{"compound": "rhombohedral Si2VMo2N5", "space_group": "R3m", "system": "+0.75% strain applied along the [0001] axis", "method": "r2SCAN", "calculated band gap [eV]": 0.00}
{"compound": "rhombohedral BVGe2", "space_group": "R3m", "method": "PBE", "remark": "not the ground state", "density [g/cm³]": 4.898, "mean distance to the nearest neighbour [Å]": 2.195, "lattice constant a [Å]": 3.476, "lattice constant c [Å]": 20.12, "mean distance from the Ge site to its first shell of neighbours [Å]": 2.173}
{"compound": "Cd3Ga2SnO8", "space_group": "Cm", "system": "-2% biaxial strain in the (100) plane", "method": "PBE", "lattice constant a [Å]": 18.71, "lattice constant b [Å]": 3.332, "lattice constant c [Å]": 5.924, "density [g/cm³]": 6.555, "mean distance to the nearest neighbour [Å]": 2.047, "shortest distance from Cd to its first shell of neighbours [Å]": 2.163}
{"compound": "orthorhombic IrPtSi2", "space_group": "Pmc2_1", "method": "PET-OMat-S (machine-learned potential)", "bulk modulus [GPa]": 196}
{"compound": "tetragonal NiW", "space_group": "P4/mmm", "system": "sheared by +2.4% between the [100] and [001] axes", "method": "rSCAN", "density of states within about 0.2 eV of the Fermi level [states/eV per atom]": 0.849, "energy relative to the unstrained cell [meV/atom]": 3.746, "shear stress [GPa]": 3.829}
{"compound": "monoclinic ordered ZnS0.5Se0.5", "space_group": "Cm", "system": "sheared by +1.8% between the [001] and [010] axes", "method": "PBEsol", "remark": "doubtful: the differences between the cells may be largely numerical noise or rounding", "mean electron effective mass [electron masses]": 0.13}
{"compound": "tetragonal CaAu2Se4", "space_group": "I4_1/a", "method": "MACE-MPA-0 (machine-learned potential)", "remark": "without LO-TO splitting", "highest zone-center phonon frequency [cm⁻¹]": 213}
{"compound": "hexagonal NiBi (nickel bismuthide)", "space_group": "P6_3/mmc", "system": "constrained to the NiSb lattice", "method": "PBE", "density of states within about 0.2 eV of the Fermi level [states/eV per atom]": 0.559, "mean Fermi velocity [10⁵ m/s]": 6.667, "largest spin moment on one atom [μB]": 0.000}
{"compound": "trigonal PbGe", "space_group": "P3m1", "method": "PBE", "volume [Å³ per atom]": 28.5}
{"compound": "W4Mo", "space_group": "R-3m", "system": "+2% biaxial strain in the (0001) plane, other dimensions held", "method": "PBEsol", "remark": "without LO-TO splitting", "highest zone-center phonon frequency [cm⁻¹]": 228}
{"compound": "hexagonal KAs4O6I", "space_group": "P6/mmm", "method": "r2SCAN", "lowest optical phonon at the zone centre (negative if imaginary) [cm⁻¹]": 41.40}
{"compound": "orthorhombic SbSBr (antimony sulfide bromide)", "space_group": "Pnma", "system": "(100) biaxial strain, ε = +1.2%", "method": "LDA", "remark": "doubtful: the k-points may have missed a band edge, or a crossing of bands", "mean electron effective mass [electron masses]": 0.34}
{"compound": "hexagonal Lu2Co12As7", "space_group": "P-6", "method": "PBE", "net magnetic moment [μB per atom]": 0.26}
{"compound": "tetragonal Ba2SnPbO6", "space_group": "P4/mmm", "system": "(100) biaxial strain, ε = -2%", "method": "PET-MAD-S 1.6 (machine-learned potential)", "energy relative to the unstrained cell [meV/atom]": 11.73, "mean in-plane stress, positive in tension [GPa]": -6.481}
{"compound": "tetragonal Ca2TiSnO6", "space_group": "P4/mmm", "method": "PBE", "mean electron effective mass [electron masses]": 0.65}
{"compound": "FeCoNi", "space_group": "P3m1", "expt.": "FeCoNi (alloy, Fm-3m): bulk modulus 177 GPa (from single-crystal sound velocities)", "method": "PET-OMat-S (machine-learned potential)", "bulk modulus [GPa]": 168}